Calculated properties

Crystal & Symmetry & Case & experimental value & Method & Remark & Ionization energy [eV] \\
\hline
α-SnSe & Pnma & sheet, 1 layer & SnSe (orthorhombic (GeS-type, Pnma)): ionisation energy 4.92 eV ((100) face, XPS secondary cut-off) & WC & - & 4.41 \\
GeS & - & sheet & - & WC & - & 4.68 \\
BaLiTeF (1 0 0) & P4/nmm & thickness t = 8.9 Å & - & rSCAN & - & 4.10 \\
GeSb$_2$Te$_4$ & - & freestanding sheet & - & PBEsol & doubtful & 4.57 \\
Ge$_2$CO$_2$ & I$\bar{4}$m2 & freestanding sheet, thickness of 2 layers & - & LDA & - & 7.88 \\
ordered Mg$_2$Si$_{0.5}$Ge$_{0.5}$ (1 0 1) & P4/mmm & thickness t = 10.9 Å & - & HSE03 & - & 3.40 \\
In3NP2 & P3m1 & (11-20) surface, 3.9 Å film & - & HSE06+D3(BJ) & - & 6.01 \\
rock-salt PbSe (0 0 1) & Fm$\bar{3}$m & thickness t = 18.6 Å & - & PBE0@PBE & - & 5.14 \\
ZrO$_2$ (zirconium oxide) & - & (101)-oriented film, about 15 Å thick, with sulfur in place of the outermost oxygen & - & PBE & - & 7.24 \\
Al3P2As & - & (100) film, about 8 Å thick ({110} on the underlying cubic axes), with Sb for the outermost As & - & PBEsol & - & 5.50 \\
cinnabar CdTe (10$\bar{1}$0) & P3$_1$21 & thickness t = 5.2 Å & CdTe (F-43m): ionisation energy 5.7 eV & HSE06@PBE & - & 5.69 \\
In$_3$P$_2$Sb (0 1 0) & Imm2 & thickness t = 12.9 Å & - & r²SCAN+D3(BJ) & - & 4.78 \\